When LaMoO4 [C2/c] is calculated with r²SCAN+U, with HSE06's ε∞, the highest vibration at Γ, with the longitudinal shift is 822 cm⁻¹.
When stannite CuZn₂InS₄ is calculated with HISS, the theoretical band gap by HISS is 2.58 eV and the theoretical excess of the least direct gap over the band gap by HISS is 0.00 eV.
When AgGe12Si16As3 [P1] is calculated with r2SCAN, the net magnetic moment is 0.00 μB per atom.
When Fe₅SiB₂ [I4/mcm, no. 140] is calculated with revTPSS, the volume is 9.4 Å³ per atom.
We ran r2SCAN on the (0001) surface of Mn3Ru2Si3 [P63/mcm] and found that its surface energy is 1.55 J/m².
When a (100) slab of Fe₅Ga₃Ge₂ [C2/m, no. 12] is calculated with r2SCAN, the surface energy is 0.96 J/m².
We ran r²SCAN+U on CaMnGe2O6 [C2/c] and found that its net magnetic moment is 0.00 μB per atom.
When PbOs₂O₆ [P3̄1m, no. 162] is calculated with r2SCAN, the theoretical least direct gap is 1.05 eV.
We ran r2SCAN on Heusler LiAg₂In and found that its formation energy is -0.22 eV per atom.
When Na₂TiTeO₆ [R3, no. 146] is calculated with r²SCAN+rVV10, the volume is 12.2 Å³ per atom.
We ran r2SCAN on La₃GaTe₂ [Fddd, no. 70] and found that its bulk modulus is 51 GPa.
When BaSrSiS₄ [P2₁/m, no. 11] is calculated with PBEsol ΔSCF, scaled to measurement, the estimated energy of Ce³⁺'s lowest 4f-5d absorption is 3.20 eV.
We ran r2SCAN on Sr₈Ca₁₈HgO₂₇ [R3̄m, no. 166] and found that its bulk modulus is 109 GPa.
When CaCoOTe [P6₃mc, no. 186] is calculated with HSE06, the theoretical band gap is 2.01 eV.
We ran r2SCAN on CoNiAs [Amm2, no. 38] and found that its volume is 12.2 Å³ per atom.
When MgBeTe₂ [I4̄2d, no. 122] is calculated with DD-RSH-CAM with spin-orbit coupling, the theoretical band gap is 2.97 eV.
We ran HSE06 on Ba₂SrTeO₆ [R3̄, no. 148] and found that its volume is 15.8 Å³ per atom.
When pyroxene SrMnGe₂O₆ is calculated with r²SCAN+U+rVV10, the largest atomic moment is 4.23 μB, the magnetisation is 0.00 T and the lead of parallel spins over the best other order is -5 meV per magnetic atom.
When a dilute Co impurity in Ti₄CN₃ [Pm3̄m, no. 221] is calculated with LDA, the heat of solution of Co is 2.63 eV, the heat of solution of Co at saturation is 2.73 eV and the change of volume by one atom of Co is 6.7 Å³.
When Al₄SnBi₂Te [I4̄2m, no. 121] is calculated with r²SCAN+rVV10, the formation energy is -0.06 eV per atom.
When a (116) slab of Ca₂TiPt₇P₃ [I4̄m2, no. 119] is calculated with BEEF-vdW, on RPBE's structures, the adsorption energy of CO by BEEF-vdW is -1.026 eV.
We ran r2SCAN on CuPO₃ [R3̄, no. 148] and found that its theoretical band gap is 2.24 eV.
We ran r2SCAN on monoclinic LiYO₂ [P2₁/c, no. 14] and found that its depth of the self-trapped hole's level is 1.72 eV, its hole self-trapping energy is 0.52 eV and its depth of the level of a hole self-trapped on O is 1.72 eV.
We ran r2SCAN on a (112) slab of Pd₅AgP [P4/mmm, no. 123] and found that its work function is 4.92 eV.
When Rb₂In₄O₇ [P3̄1m, no. 162] is calculated with r2SCAN, the net magnetic moment is 0.00 μB per atom.
We ran r2SCAN on In₂TeS₂ [I4₁md, no. 109] and found that its net magnetic moment is 0.00 μB per atom.
When Ho₅AsS₄ [Immm, no. 71] is calculated with r2SCAN, the density is 8.05 g/cm³, the energy above competing phases is 5 meV/atom and the states at Fermi level is 0.39 per eV per atom.
We ran r2SCAN on a (111) slab of Ni₇Pd [Fm3̄m, no. 225] and found that its surface energy is 1.93 J/m².
We ran r2SCAN on YGa₇N₈ [Cm, no. 8] and found that its bulk modulus is 176 GPa.
When Fe₅B₂ [C2/c, no. 15] is calculated with r2SCAN, the formation energy is -0.15 eV per atom.
We ran G₀W₀@r²SCAN, with the vacuum from r²SCAN on the (110) surface of Bi3SbO7 [P-1] and found that its electron affinity by G0W0 at the most stable face is 1.86 eV and its ionisation energy by G0W0 at the most stable face is 5.71 eV.
When TlCu₂Te₂ [I4/mmm, no. 139] is calculated with r²SCAN+rVV10, the density is 8.03 g/cm³, the energy above competing phases is -26 meV/atom, the cohesive energy is 3.31 eV/atom and the states at Fermi level is 0.33 per eV per atom.